First-principles data

Within rMS-RPBEl, trigonal CsAsO2 (P3121) is found to have an electron effective mass m* of 2.08 m_e. Within AM05, rhombohedral CdMn3Se2Te2 (R3m) (remark: not the ground state) is found to have a DOS within ~0.2 eV of E_F of 0.344 states/eV per atom, an electron spin polarization in an energy window around E_F of -85.49 % and a largest atomic spin magnetic moment of 4.380 μB. SrZrF6 (Fm-3m) (on the lattice of SrTiF6) was studied in LDA (remark: doubtful), where its electron effective mass m* equals 2.51 m_e. Within HSE06+D3, monoclinic Sb2AsS2 (C2/m) (+4.5% (100) biaxial strain) is found to have a distance from arsenic to the furthest atom in its first coordination sphere of 2.717 Å and an out-of-plane strain normal to (100) of -2.086 %. Within r2SCAN, orthorhombic ZrCoGe (Pnma) (+0.5% (001) biaxial strain) is found to have an average volume per atom of 15.4 Å3/atom. Within r2SCAN, LuMoFe (Imma) is found to have a magnetic moment per atom of 0.40 Bohr magnetons per atom. monoclinic Al2Te5 (C2/m) was studied in r2SCAN, where its formation energy per atom equals -0.08 eV per atom. A two-dimensional (2D) nanosheet of ZrSiTe (+1% uniaxial strain along the shortest lattice vector) was studied in PBEsol (remark: without LO-TO splitting), where its top zone-centre optical mode equals 337 cm^-1. Within SevenNet-0 (machine-learned potential), MgGeO3 (R-3) (R-3 order with 62% unlike pairs) is found to have an E_rel (reference: R-3 ordering, 25% unlike pairs) of 147.9 meV atom⁻¹. V3Cr3Ge2 (Pmm2) was studied in r2SCAN, where its lattice parameter a equals 4.627 Å, its unit cell dimension b equals 4.632 Å, its lattice parameter c equals 4.630 Å, its ρ_calc equals 7.598 g/cm³, its average nearest-neighbor distance equals 2.375 Å and its shortest V–neighbor distance in the first coordination shell equals 2.306 Å. Within PET-OMat-S (machine-learned potential), cubic RuAu7 (Fm-3m) is found to have a polycrystalline P-wave velocity of 3.162 km/s, a transverse sound velocity v_t of the polycrystalline aggregate of 1.084 km/s and a θ_D from elastic constants of 141.6 K. Within PBEsol, trigonal Cd2ZnS3 (P3m1) is found to have a B_0 of 65 GPa. Within GW (G₀W₀@PBEsol), monoclinic InBrF (C2/m) is found to have a calculated band-gap energy of 3.53 eV. tetragonal Pt2CoAl2 (I4/mmm) was studied in r2SCAN, where its largest atomic spin magnetic moment equals 1.972 μB. Within r2SCAN, rhombohedral In2NSb (R3m) is found to have an average volume per atom of 24.1 Å3/atom. orthorhombic Hf3Zr2TiPd6 (Cmm2) was studied in r2SCAN, where its average volume per atom equals 17.9 Å3/atom. Within r²SCAN+D3(BJ), TiSeS4 (P2/m) (-3.6% biaxial strain in the (100) plane, other dimensions held) is found to have a median of the energy distribution of optical transitions of 2.569 eV, an elastic strain energy of 33.08 meV atom⁻¹ and an average in-plane stress (tensile positive) of -7.597 GPa. Within HSE06, tetragonal MgAg2ZrSe4 (I-4) (+3.6% (001) biaxial strain) is found to have an electron effective mass m* of 0.72 m_e. Within rVV10, monoclinic C10H10F6IN2P (C2/m) is found to have an average volume per atom of 11.8 Å3/atom. Experimentally, it has a volume of 12.43 Å³/atom (170 K, diffraction). cubic HfCo3 (Pm-3m) was studied in PBEsol, where its average volume per atom equals 12.3 Å3/atom. Within LAK, cubic Zr3AlC (Pm-3m) (remark: doubtful: it includes the strain energy of another functional's geometry) is found to have a formation energy per atom of -0.59 eV per atom. MnCo4Ge6 (I-42m) was studied in SevenNet-l3i5 (machine-learned potential), where its lowest optical phonon frequency at Γ (imaginary shown as negative) equals 72.54 cm^-1. Within r2SCAN, orthorhombic AuPd4In (Cmmm) is found to have an average volume per atom of 16.1 Å3/atom. tetragonal ZnLa5S8 (I-4) was studied in r2SCAN, where its DOS within ~0.4 eV of E_F equals 0.231 states/eV per atom.